DFT results

PBE+D3(BJ) run on rhombohedral As1 I1 Mg2 (R3m) (remark: without LO-TO splitting) finished: highest phonon wavenumber at q = 0 (without LO–TO splitting) = 349 cm⁻¹
DFT-LDA run on cubic perovskite LaAlO3, biaxially strained by +1.5% in the (001) plane finished: strain-induced change in total energy = 5.811 meV atom⁻¹, direction-averaged in-plane stress σ_ip (positive for tension) = 6.002 GPa
MACE-MPA-0 (machine-learned potential) run on hexagonal La2O2S, +1.2% axial strain in the [0001] direction finished: strain-induced change in total energy = 1.111 meV atom⁻¹, stress along the uniaxial loading direction (positive for tension) = 1.497 GPa
GGA-PBEsol run on spiroffite-type Co2Te3O8 finished: magnetization M = 0.5 μ_B/atom
GGA-PBE run on tetragonal Al2 La1 Lu1 O6 (I-42m) (remark: doubtful: it includes the strain energy of another functional's geometry) finished: enthalpy of formation = -3.2 eV/atom
revPBE run on fluorite TiO2 (Fm-3m) (remark: doubtful: it includes the strain energy of another functional's geometry) finished: enthalpy of formation = -2.6 eV/atom [measured: TiO2 (rutile, P42/mnm): formation enthalpy -944 kJ/mol, or -3.2613 eV/atom (298.15 K)]
GGA-PBEsol run on orthorhombic Cu1 Ni1 (Pmmn), biaxially strained by +1.5% in the (001) plane finished: magnetization M = 0.1 μ_B/atom
rev-vdW-DF2 run on PbGeP2 (R3m), at 1.5 GPa finished: volume = 26 Å³ per atom
PBE+D4 run on tetragonal B1 In1 Sb2 (P-4m2) (remark: doubtful) finished: D(E) averaged from about 0.2 eV below to about 0.2 eV above E_F = 0.113 states/eV per atom
GGA-PBEsol run on orthorhombic Ge1 O4 Zr1 (Cmmm), +3% axial strain in the [100] direction finished: length of lattice vector a = 6.733 Å, unit-cell edge length b = 6.691 Å, cell parameter along the c axis = 3.020 Å, crystallographic density D_x = 5.561 g cm⁻³, average nearest-neighbour interatomic distance = 1.967 Å, shortest O–neighbor distance in the first coordination shell = 1.943 Å
DFT-LDA run on rhombohedral Hf2 N7 Zr5 (R-3m), biaxially strained by -1.5% in the (0001) plane finished: computed energy band gap = 0.0 eV
rev-vdW-DF2 run on Al3P2As (I-4m2) finished: incompressibility = 78 GPa
SevenNet-l3i5+D3(BJ) (machine-learned potential) run on rhombohedral Al2 O3 (R3m) finished: volume = 9 Å³ per atom [measured: Al2 O3 (R-3c): volume 8.47 Å³/atom (diffraction)]
GGA-PBEsol run on rhombohedral O6 Pb1 Sc2 Zr1 (R32) finished: volume = 13 Å³ per atom
PBE0 run on tetragonal Ba3 O9 Ti2 Zr1 (P4mm) finished: computed minimum direct band gap = 4.125 eV
GGA-PBEsol run on tetragonal ordered Sn0.75Si0.25 (P-4m2), +0.8% axial strain in the [110] direction finished: volume = 31 Å³ per atom
GGA-PBE run on CuPd2AuSn2 (P-3m1), at 5 GPa finished: volume = 17 Å³ per atom
SevenNet-0 (machine-learned potential) run on monoclinic Al3 As2 In3 Sb4 (Cm), +0.75% axial strain in the [001] direction finished: volume = 31 Å³ per atom
GGA-PBE run on trigonal ordered ZnSe0.25Te0.75 (P3m1) finished: volume = 28 Å³ per atom
TPSS run on monoclinic N1 W1 (C2/m) (remark: doubtful: it includes the strain energy of another functional's geometry) finished: relative energy E_rel (reference: I4/mmm structure) = -41.14 meV atom⁻¹
GGA-PBE run on orthorhombic ordered Hf0.75Ti0.25O2 (Pmmm) finished: computed minimum direct band gap = 1.708 eV
GGA-PBE run on monoclinic Al3 Cu5 (P2/m), fixed Ni3Cu5 cell finished: average nearest-neighbour interatomic distance = 2.478 Å, ⟨d_NN⟩ (Al site, 12-fold coordination) = 2.534 Å
GGA-PBEsol run on rhombohedral Ba2 O1 S1 (R-3m), (0001) in-plane biaxial strain of +2%, no out-of-plane cell relaxation (remark: without LO-TO splitting) finished: highest phonon wavenumber at q = 0 (without LO–TO splitting) = 276 cm⁻¹
MACE-MPA-0 (machine-learned potential) run on monoclinic ordered Ge1.5Si1.5N4 (C2), biaxially strained by +0.75% in the (010) plane finished: strain-induced change in total energy = 1.201 meV atom⁻¹, direction-averaged in-plane stress σ_ip (positive for tension) = 2.352 GPa
PBEsol+D3(BJ) run on 6H-SiC (P63mc), biaxially strained by +0.5% in the (0001) plane finished: electron effective mass = 0.47 m_0 [measured: unstrained SiC (6H, P63mc): electron mass 0.69 m_e]
GGA-PBEsol run on MoTiCr2N4 (P2/m) finished: magnetization M = 0.5 μ_B/atom
DFT-LDA run on NiAs-type MoN (P63/mmc), +6.75% shear strain between [11-20] and [0001] finished: D(E) averaged from about 0.2 eV below to about 0.2 eV above E_F = 0.473 states/eV per atom, mean magnitude of the group velocity on the Fermi surface = 6.704 10⁵ m/s, strain-induced change in total energy = 42.70 meV atom⁻¹, shearing stress (τ) = 20.57 GPa
GGA-PBEsol run on tetragonal Ag1 Cu1 Ni4 Sn2 (P4/mmm) finished: enthalpy of formation = -0.1 eV/atom
GGA-PBEsol run on rhombohedral Ga1 In1 Lu2 O6 (R3) finished: crystallographic density D_x = 8.472 g cm⁻³, average nearest-neighbour interatomic distance = 2.065 Å, length of lattice vector a = 5.431 Å, cell parameter along the c axis = 14.51 Å, ⟨d_NN⟩ (Lu site, 6-fold coordination) = 2.223 Å
GGA-PBEsol run on L12 Pt3Fe (Pm-3m) (remark: not the ground state) finished: magnetization M = 1.1 μ_B/atom [measured: Pt3Fe (disordered fcc, Fm-3m): saturation moment per atom 1 μB (disordered by cold working, low temperature)]
DFT-LDA run on trigonal As1 Au1 Cl1 Sb1 (P3m1), external pressure of 4 GPa finished: computed energy band gap = 0.0 eV
DFT-LDA run on Sc2GaAl3N6 (Cm), +2% uniaxial strain along [001] finished: electron effective mass = 0.29 m_0